First-principles data

Experimentally, KMgH3 (Pm-3m) has a volume of 13.04 Å³/atom (diffraction). r2SCAN gives cubic perovskite potassium magnesium hydride a volume of 12.7 Å3/atom.